Simulation summary

compound	space group	case	functional	remark	result	experimental value
B-Ta2O5	C2/c	-	r²SCAN+rVV10	-	computed band-gap energy 3.6 eV	Ta2O5 (phase not stated): band gap 4.0 eV (approximate)
ordered Si0.5Ge0.5	P1, no. 1	at p = 10 GPa	DFT-r2SCAN	without LO-TO splitting	maximum zone-center phonon frequency (no LO-TO splitting) 516 cm^-1	Si0.5Ge0.5 (diamond-type random alloy, Fd-3m): highest zone-centre phonon 490 cm⁻¹ (film, 300 K, Raman scattering)
CoCu	P3m1	-	AM05	-	magnetic moment per atom 0.8 μ_B/atom	-
AlAs2Ga5P4	P3m1, no. 156	under uniaxial strain of +1.6% in the [11-20] direction	PET-OMat-S (machine-learned potential)	-	atomic volume 22 Å³/atom	-
Br8CoZn3	-	2D sheet	DFT-PBEsol	-	ionization potential 6.1 eV	-
O8Sn7Zn	I4mm, no. 107	-	DFT (LDA)	-	atomic volume 17 Å³/atom	-
ordered Sn0.25Si0.75	Fmm2, no. 42	-0.75% (010) biaxial strain	GFN1-xTB (tight binding)	-	total energy per atom referenced to zero strain 0.957 meV atom⁻¹; average of the two in-plane principal stresses (tension taken as positive) -0.803 GPa	-
CaPb	P4/mmm, no. 123	-	DFT-PBEsol	-	atomic volume 29 Å³/atom	-